MgZr2As2 (space group P4/mbm), (101) surface, 12.8 Å film by HSE06 → D(E) averaged from about 0.2 eV below to about 0.2 eV above EF 0.299 states/eV per atom
MnNb₂Ta₂(101) surface (space group I4/mmm), 12.4 Å slab by HSE06 → work function Φ 3.40 eV
V₂Mg₃O₈(0001) surface (space group R-3m), 13.7 Å slab by MS2 → E_vac − E_CBM 5.29 eV
Sc₇Ge₂Te₂(010) surface (space group Imm2), 20.6 Å slab by r²SCAN → work function Φ 3.75 eV
Cu₃AsSSe₃ (space group Cm), Ge_As, 1-in-4 replacement by HSE06 → substitutional energy -0.67 eV
CdHg2ZnS4 (space group I-42m), (100) surface, 14.3 Å film by r²SCAN → specific surface energy 0.69 J/m²
KGeF2Cl (space group P21/m), (010) surface, 11.7 Å film by vdW-DF2 → E_vac − E_CBM 2.73 eV
ordered Ga₀.₅Al₀.₅As (space group P-3m1), Si_Ga, 1-in-9 replacement by r²SCAN+SOC → D(E) averaged from about 0.4 eV below to about 0.4 eV above EF 0.308 states/eV per atom
Zn₂Rh₄TiGe (space group P4/mmm) by r²SCAN → D(E) averaged from about 0.4 eV below to about 0.4 eV above EF 0.319 states/eV per atom
SnAg₂RaS₄(010) surface (space group I222), 14.5 Å slab by PET-MAD-S 1.6 (machine-learned potential) → specific surface energy 0.30 J/m²
InZr₄MgC₂ (space group P-6m2) by HISS → D(E) averaged from about 0.4 eV below to about 0.4 eV above EF 0.380 states/eV per atom
Au₂YMg (space group P6₃/mmc), Cd_Mg, 1-in-8 replacement by PET-OMat-S (machine-learned potential) → substitutional energy 0.42 eV
ordered Cd₀.₃₇₅Zn₀.₆₂₅S₀.₆₂₅Se₀.₃₇₅ (space group P1), neutral V_Se (next to 4 Zn), supercell size: 32 atoms by HSE06 → average displacement of first-nearest-neighbor atoms away from the defect site -0.121 Å, maximum displacement of a host atom from its unrelaxed position 0.799 Å
Rh₃Si (space group I4/mcm), Al_Si, 1-in-8 replacement by HSE06 → substitutional energy 0.29 eV
SnSrP₂O₈ (space group P-3), neutral Hᵢ, 36-atom supercell, elemental reference states by HSE06 (remark: doubtful: it includes the strain energy of another functional's geometry) → ΔEf 1.29 eV
ZnNiRhHf(100) surface (space group I-4m2), 6.0 Å slab by AM05 (remark: doubtful: it includes the strain energy of another functional's geometry) → specific surface energy 2.38 J/m²
Cs₃TeO₄F (space group P-43m) by AM05 → computed band gap 3.35 eV
TaTiO₄(010) surface (space group P2/c), 5.6 Å slab by r²SCAN → nearest-neighbor distance averaged over all atoms 1.892 Å, extent of the slab's atomic coordinates along the surface normal 4.339 Å, minimum nearest-neighbour distance 1.865 Å
FrHO (space group Cmc2₁) by PET-MAD-S 1.6 (machine-learned potential) (remark: doubtful: it relaxed to a cell whose proportions differ from the given one's by over 8%) → G_Hill 15.35 GPa, Young's modulus E in the Hill approximation 36.99 GPa, Hill-averaged Poisson ratio 0.205, polycrystalline longitudinal elastic wave velocity vl 2.475 km s⁻¹, speed of sound (shear waves, polycrystal) 1.507 km s⁻¹, Debye temperature from elastic constants 183.6 K
LiO (space group P42/mnm), neutral Li vacancy, 32-atom cell by r²SCAN → average displacement of first-nearest-neighbor atoms away from the defect site 0.047 Å, maximum displacement of a host atom from its unrelaxed position 0.306 Å
W2N3 (space group P63/mmc), F substituting for N (6-fold site), 4.17% F by r²SCAN+rVV10 → D(E) averaged from about 0.4 eV below to about 0.4 eV above EF 0.332 states/eV per atom
Ni₃MgB (space group Pm-3m), neutral Ni_Mg, 35-atom supercell, elemental reference states by r²SCAN+rVV10 → ΔEf 1.83 eV
Cu2HfS3 (space group P21/m) by r²SCAN → volume per atom 19.0 Å³/atom
Rh₂Mg, (10-10) film, ~13 Å thick, outermost Mg replaced by Cd by HSE06 → D(E) averaged from about 0.2 eV below to about 0.2 eV above EF 0.492 states/eV per atom
Mo₂V₇(100) surface (space group C2/m), 17.9 Å slab by HSE06 → computed band gap 0.00 eV
In₃Te₄ (space group R-3m), As_In (site 1 of 2), 1-in-12 replacement by rVV10 → D(E) averaged from about 0.4 eV below to about 0.4 eV above EF 0.350 states/eV per atom
MnP-type PdSi by PBEsol → volume per atom 14.5 Å³/atom; vs experimental value: volume = 14.51 Å³/atom (diffraction)
Au₂Ag₃Pd₅Mg₂ (space group Cm) by r²SCAN → density 11.15 g cm⁻³, nearest-neighbor distance averaged over all atoms 2.783 Å, a-axis lattice constant 12.00 Å, b lattice parameter 4.052 Å, length of lattice vector c 8.892 Å, interaxial angle β in the conventional cell 116.6 °
ordered Hf₀.₆Zr₀.₄S₁.₆Te₀.₄ (space group P-3m1) by HSE06+D3(BJ) → D(E) averaged from about 0.4 eV below to about 0.4 eV above EF 0.182 states/eV per atom
TaHfC₂ (space group R-3m), neutral V_Hf, 28-atom supercell, elemental reference states by r²SCAN → ΔEf 6.10 eV
PdHf₂H₂(101) surface (space group I4/mmm), 6.1 Å slab by PET-MAD-S 1.6 (machine-learned potential) → specific surface energy 2.06 J/m²
Hf₂Ge (space group I4/mcm), Fe_Ge, 1-in-8 replacement by r²SCAN+rVV10 → D(E) averaged from about 0.4 eV below to about 0.4 eV above EF 0.703 states/eV per atom